DFT results

Compound	Space group	Case	Theory	Remark	Result	lab value
indium gallium phosphide (InGa2P3)	I-4m2, no. 119	-	r2SCAN+D3(BJ)	without LO-TO splitting	highest zone-center phonon 370 cm-1	-
SiGe	Pmm2, no. 25	+3% (001) biaxial strain, out-of-plane dimension fixed	GFN1-xTB (tight binding)	doubtful: the gap is so narrow that the bands may be inverted	electron effective mass 0.13 m_e	-
Cd2SeTe	P3m1, no. 156	biaxially strained by +3% in the (0001) plane	PET-OMat-S (machine-learned potential)	-	volume 34.3 Å³/atom	-
Sc2In2GaN5	R3m	+1% biaxial strain in the (0001) plane	DFT (PBEsol)	-	energy relative to the unstrained cell 3.057 meV/atom; mean in-plane stress, positive in tension 4.338 GPa	-
chromium oxide (Cr2O3)	R-3c, no. 167	-	DFT-LDA	-	largest spin moment on one atom 2.689 μB	ordered moment = 2.8 μB (for Cr, 4.2 K)
intermetallic Ni3Cu3Sn2	Pm, no. 6	[010], [001] shear strain component = +1.5%	DFT (PBEsol)	-	density of states within about 0.2 eV of the Fermi level 0.483 states/eV per atom; energy relative to the unstrained cell 0.527 meV/atom; shear stress 0.879 GPa	-
cadmium mercury telluride (CdHg3Te4)	P-4m2, no. 115	-	r2SCAN+D4	without LO-TO splitting	highest zone-center phonon 146 cm-1	-
α-As2Te3	-	-	PET-OMat-S+D3(BJ) (machine-learned potential)	-	lowest optical phonon at the zone centre (negative if imaginary) 47.85 cm⁻¹	-
barium zirconium niobium oxide (Ba2ZrNbO6)	P4/mmm, no. 123	uniaxial strain ∥ [100]: -1%	MACE-MPA-0 (machine-learned potential)	-	volume 14.8 Å³/atom	-
vanadium tungsten carbide (VWC2)	P-6m2, no. 187	[1-100], [0001] shear strain component = +2.25%	DFT (PBE)	-	density of states at the Fermi level 0.532 states/eV per atom; mean Fermi velocity 4.716 10⁵ m/s	-
zirconium titanium oxide (ZrTi3O8)	C222, no. 21	biaxially strained by +0.8% in the (010) plane	GFN1-xTB (tight binding)	doubtful	hole mass (harmonic mean over directions) 3.276 m_e	-
cadmium mercury selenide (Cd2HgSe3)	I-4m2, no. 119	-	revPBE	without LO-TO splitting	highest zone-center phonon 167 cm-1	-
intermetallic TaRu3	Pm-3m, no. 221	in the unit cell of TaCo3	MACE-MPA-0 (machine-learned potential)	without LO-TO splitting	highest zone-center phonon 280 cm-1	-
rocksalt InP	Fm-3m, no. 225	-	DFT (PBEsol)	-	volume 20.3 Å³/atom	InP (F-43m): volume = 25.03 Å³/atom (diffraction)
Ga5InN6	R3	-	DFT-LDA	-	hole mass (harmonic mean over directions) 0.397 m_e	-
Sn5Se2Te3	R-3m, no. 166	uniaxial strain ∥ [0001]: +1.2%	DFT (PBEsol)	-	computed band gap 0.00 eV	-
indium gallium sulfide (InGaS2)	I4/mcm, no. 140	initial space group I4/mcm	rev-vdW-DF2	-	energy relative to the P-6m2 structure 4.47 meV/atom	-
yttrium aluminum oxide (YAlO3)	R-3c, no. 167	-	MACE-MPA-0 (machine-learned potential)	without LO-TO splitting	highest zone-center phonon 748 cm-1	-
Ag3Bi2PS6	P-3m1, no. 164	-	TPSS	doubtful: it includes the strain energy of another functional's geometry	formation energy -0.08 eV/atom	-
yttrium scandium nitride (YSc5N6)	Pmmm, no. 47	-	r2SCAN meta-GGA	-	lattice constant a 3.233 Å; lattice constant b 4.591 Å; lattice constant c 9.721 Å; density 4.578 g/cm³; mean distance to the nearest neighbour 2.260 Å; shortest distance from N to its first shell of neighbours 2.240 Å	-
magnesium zinc sulfide (Mg3ZnS4)	Pm-3m, no. 221	in the unit cell of Mg3ZnSe4	DFT (PBE)	-	computed band gap 0.00 eV	-
B1 InN	-	in the unit cell of ScN	DFT (PBEsol)	-	Poisson's ratio (Hill average) 0.292; longitudinal speed of sound in a polycrystal 7.215 km/s; transverse speed of sound in a polycrystal 3.908 km/s; elastic Debye temperature 581.6 K	unstrained InN (wurtzite, P63mc): Debye temperature = 660 K (calorimetric, calorimetry)
BaBrI	F-43m, no. 216	-	DFT (PBE)	-	computed smallest direct gap 4.089 eV	BaBrI (Pnma): optical gap = 5.35 eV (exciton peak in VUV luminescence excitation spectrum)
intermetallic MnFePtNi9	Amm2, no. 38	biaxially strained by -1.2% in the (001) plane	DFT (PBEsol)	-	computed band gap 0.00 eV	-
scandium indium aluminum nitride (Sc6InAlN8)	Pmmm, no. 47	uniaxial strain ∥ [100]: +0.75%	DFT (PBE)	-	hole mass (harmonic mean over directions) 0.368 m_e; energy relative to the unstrained cell 0.662 meV/atom; uniaxial stress, positive in tension 2.626 GPa	-
stishovite (SiO2)	P4_2/mnm, no. 136	[001], [100] shear strain component = +3.6%	HSE06@PBE	-	computed band gap 7.13 eV	unstrained SiO2 (P42/mnm): optical gap = 8.75 eV (single crystal, 290 K, optical absorption threshold)
lithium calcium fluoride (LiCaF3)	Pm-3m, no. 221	-	HSE06@PBE	-	computed band gap 8.95 eV	-
AuAgCo2In2	P-6m2	-	PET-OMat-S (machine-learned potential)	not the ground state; without LO-TO splitting	highest zone-center phonon 187 cm-1	-
Sr2HfTiO6	I4/m	-	DFT (PBE)	doubtful	hole mass (harmonic mean over directions) 1.800 m_e	-
CuGe3Te4	Cmmm, no. 65	uniaxial strain ∥ [001]: +1.6%	DFT (PBE)	-	volume 25.3 Å³/atom	-
Zn2SnSiO6	R3, no. 146	biaxially strained by +2.4% in the (0001) plane	DFT (PBEsol)	-	hole mass (harmonic mean over directions) 2.748 m_e; energy relative to the unstrained cell 14.69 meV/atom; mean in-plane stress, positive in tension 9.681 GPa	-
GeC5Si2	Cm, no. 8	uniaxial strain ∥ [100]: -2%	mBJ	-	computed band gap 2.02 eV	-